PBEsol run on CsKAgInCl6 [F-43m] finished: volume = 27 Å³/atom
PBEsol run on Ga2CS [Cm], neutral C vacancy (V_C), +3.6% biaxial strain in the (10-10) plane of the ordered structure, 32-atom supercell, referenced to the pure elements (remark: doubtful) finished: formation energy = 0.7 eV
LDA run on beta-NaFeO2-type zinc germanium nitride(100) surface, 10.8 Å slab finished: calculated band gap = 1.1 eV [experiment: bulk ZnGeN2 (beta-NaFeO2-type orthorhombic, Pna21): band gap 3.4 eV (powder, UV-vis diffuse reflectance)]
vdW-DF-C09 run on vanadium(III) oxychloride [Pmmn], Co at the vanadium position (Co_V), x_Co = 12.5% finished: density of states within about 0.4 eV of the Fermi level = 0.755 states/eV per atom, spin polarisation near the Fermi level = 73.24 %, net spin moment of the cell = 15.38 μB, largest spin moment on one atom = 2.290 μB